We ran HSE06@PBE on A-type Y₂O₃ and found that its calculated band gap is 5.9 eV. As measured, Y2O3 (bixbyite, Ia-3) has a band gap of 5.5 eV.

When a freestanding sheet of WSSe (space group Pm, no. 6) (2 layers) is calculated with PBE0@PBE, the calculated band gap is 2.4 eV. Measurements on WSSe (P3m1) find an optical gap of 1.84 eV (film, 1 layer, photoluminescence band centre).

When a (010)-oriented surface of diaspore (HAlO₂) (space group Pnma, no. 62) (4.3 Å film) is calculated with PBE0@PBE, the calculated band gap is 6.5 eV.

We ran HSE on GeBi₂Te₄ (space group R3m, no. 160) (remark: doubtful: the step to a band edge, which was taken from another method's bands, may not hold here) and found that its calculated band gap is 0.5 eV. In the lab, GeBi2Te4 (trigonal, R-3m) shows a band gap of 0.19 eV.

We ran revPBE on a (0001)-oriented surface of hcp Tc (13.2 Å film) and found that its calculated band gap is 0.0 eV. In experiments on bulk Tc (P63/mmc), the band gap is 0 eV (a metal, no gap).

When a (001)-oriented surface of Lu₂In₃N₅ (space group Immm, no. 71) (8.3 Å film) is calculated with optB88-vdW, the calculated band gap is 0.0 eV.

When MoN (space group I4/mmm) is calculated with DFT-LDA, the calculated band gap is 0.0 eV. Measurements on MoN (phase not stated) find a band gap of 0 eV (a metal, no gap).

When a (100)-oriented surface of InAl₂PAs₂ (space group Imm2, no. 44) (4.1 Å film) is calculated with HSE06@PBE, the calculated band gap is 2.6 eV.

We ran GGA-PBE on LiAg₂Ga (space group Fm3̄m, no. 225) and found that its calculated band gap is 0.0 eV.

When a (112̄0)-oriented surface of MgZnO₂ (space group P3m1, no. 156) (4.9 Å film) is calculated with PBE0@PBE, the calculated band gap is 4.6 eV. Measurements on MgZnO2 (alloy, P63mc) find a band gap of 4.5 eV (film).

When M'-LuTaO₄ is calculated with mBJ, the calculated band gap is 5.3 eV.

When a (100)-oriented surface of IrSbTe (space group Pca2₁, no. 29) (6.4 Å film) is calculated with HSE06@PBE, the calculated band gap is 0.8 eV.

We ran HSE06+D3(BJ)-ATM on Ga₄Te₃S (space group P3m1, no. 156) and found that its calculated band gap is 0.9 eV.

When a (110)-oriented surface of RbInS₂ (space group I4̄2d, no. 122) (7.8 Å film) is calculated with GGA-PBEsol, the calculated band gap is 2.1 eV.

We ran HSE03 on the (110) surface of β-HgS (space group F-43m) (12.5 Å film) and found that its calculated band gap is 1.1 eV. Experimentally, HgS (F-43m) has an optical gap of 0.54 eV (film, absorption edge from transmission and reflection).

When a (100)-oriented surface of BaBiO₂Cl (space group Cmcm, no. 63) (5.8 Å film) is calculated with r2SCANh, the calculated band gap is 3.8 eV. In the lab, bulk BaBiO2Cl (Cmcm) shows a band gap of 3.71 eV (powder, UV-vis diffuse reflectance).

When a (101̄0)-oriented surface of SrCaMg₄ (space group P6₃mc, no. 186) (5.5 Å film) is calculated with GGA-PBEsol, the calculated band gap is 0.0 eV.

We ran HSE on a freestanding sheet of CrPSe₄ (space group C2/m, no. 12) (1 layer) and found that its calculated band gap is 1.2 eV.

We ran r²SCAN on a (112̄0)-oriented surface of wurtzite GaAs (space group P6₃mc, no. 186) (12.0 Å film) and found that its calculated band gap is 1.5 eV. In the lab, bulk GaAs (phase not stated) shows a band gap of 1.42 eV (crystalline material).

When a (100)-oriented surface of CrB-type SrSi (9.6 Å film) is calculated with PBE+D3, the calculated band gap is 0.0 eV.

When a freestanding sheet of Sn₂BiNbO₆ (space group R3, no. 146) (1 layer) is calculated with rev-vdW-DF2, the calculated band gap is 2.8 eV.

When NiPS₃ (space group C2/m, no. 12) is calculated with r2SCAN+rVV10 (remark: not the ground state), the calculated band gap is 0.7 eV. Experiment gives it a band gap of 1.6 eV.

We ran DFT-LDA on a (001) film of NiSi (about 14 Å thick, with Pt for the outermost Ni) and found that its calculated band gap is 0.0 eV.

We ran HSE06@PBE on orthorhombic tridymite (SiO₂) (space group C222₁, no. 20) and found that its calculated band gap is 7.3 eV. Measurements on SiO2 (phase not stated) find a band gap of 9.0 eV (indirect).